Formula & Symmetry & System & lab value & Functional & Remark & Result \\
\hline
Ba1 Cu2 Eu1 F2 Se2 & P4mm & - & - & MS-PBEl & - & magnetic moment 0.9 μB/atom \\
Cd2 S5 Te1 Zn4 & P3 & (0001)-plane biaxial strain: -4.5% & - & r2SCAN & - & lattice constant a 6.633 Å; lattice constant c 6.743 Å; density 5.005 g/cm³; mean distance to the nearest neighbour 2.355 Å; shortest distance from Cd to its first shell of neighbours 2.490 Å; longest distance from Cd to its first shell of neighbours 2.770 Å \\
Au6 In2 Ni1 & C2/m & - & - & PBEsol & - & formation energy -0.1 eV/atom \\
Cr2B & Fddd & +3.6% biaxial strain in the (001) plane & unstrained Cr2B (Fddd): band gap = 0 eV (a metal, no gap) & PBEsol & - & calculated band gap 0.0 eV \\
MnGeS4 & C2/m & - & - & MS0 & - & calculated band gap 0.0 eV \\
tin telluride & P6₃/mmc & initialized in the NiAs-type phase & - & r2SCAN & - & density of states within about 0.2 eV of the Fermi level 0.148 states/eV per atom; mean Fermi velocity 5.671 10⁵ m/s \\
antiperovskite Ti₃AlC & - & - & - & RPA@r2SCAN & - & formation energy -0.6 eV/atom \\
In3 N1 P2 & P3m1 & (0001)-plane biaxial strain: -0.8% & - & r2SCAN & - & volume 22 Å³/atom \\
Ba2CuO3 & Immm & -1.2% uniaxial strain along [010] & - & PBEsol & - & density of states within about 0.2 eV of the Fermi level 0.117 states/eV per atom; energy relative to the unstrained cell 1.024 meV/atom; uniaxial stress, positive in tension -1.522 GPa \\
Cu1 Lu1 O2 & R3̄m & - & - & HSE06 & - & lattice constant a 3.452 Å; lattice constant c 17.19 Å; density 7.600 g/cm³; mean distance to the nearest neighbour 1.933 Å; shortest distance from Cu to its first shell of neighbours 1.829 Å; longest distance from Cu to its first shell of neighbours 1.829 Å \\
Si6 V1 W2 & Immm & uniaxial strain ε = -0.8% along [100] & - & MACE-MPA-0 (machine-learned potential) & - & energy relative to the unstrained cell 0.947 meV/atom; uniaxial stress, positive in tension -2.880 GPa \\
ordered Cd₀.₈Zn₀.₂S₀.₆Te₀.₄ & Cm & - & - & Stillinger-Weber (force field) & - & bulk modulus 58 GPa \\
In5PSb4 & Cmmm & - & - & PET-OMAD-S (machine-learned potential) & - & volume 26 Å³/atom \\
L12 Ni₃Ge & - & - & formation enthalpy = -117 kJ/mol & SevenNet-l3i5 (machine-learned potential) & - & formation energy -0.3 eV/atom \\
Ag3 Al2 Y1 & Cmmm & - & - & BLYP & - & calculated band gap 0.0 eV \\
Al2 S2 Se3 & Cm & - & - & PBEsol & without LO-TO splitting & highest zone-center phonon 466 cm-1 \\
ordered Zn₀.₅Cd₀.₅Te & P4̄m2 & uniaxial strain ε = -3% along [110] & - & LDA & - & hole mass (harmonic mean over directions) 0.135 m_e \\
MgLaAu2Zn2 & C2/m & - & - & r2SCAN & - & density of states within about 0.2 eV of the Fermi level 0.563 states/eV per atom \\
magnesium zirconate & R3̄c & - & - & HSE06 & - & calculated smallest direct gap 5.795 eV \\
Ba1 Pd1 S2 & Cmcm & -3% (001) biaxial strain, out-of-plane dimension fixed & - & TASK & - & calculated smallest direct gap 0.706 eV \\
As1 Au1 O6 Sr2 & C2/m & +1.5% (010) biaxial strain, out-of-plane dimension fixed & - & PBEsol & - & hole mass (harmonic mean over directions) 3.150 m_e; mean in-plane stress, positive in tension 3.998 GPa \\
MnPdO4 & C2/m & - & - & SevenNet-l3i5+D3(BJ) (machine-learned potential) & - & volume 11 Å³/atom \\
C₁₀H₁₀Cl₄N₂Pt & C2/m & at 3 gigapascals & - & rVV10 & without LO-TO splitting & highest zone-center phonon 3175 cm-1 \\
antipolar orthorhombic zirconia & - & (001)-plane biaxial strain: +1.6% & - & PBEsol & - & electron effective mass 1.29 m_e \\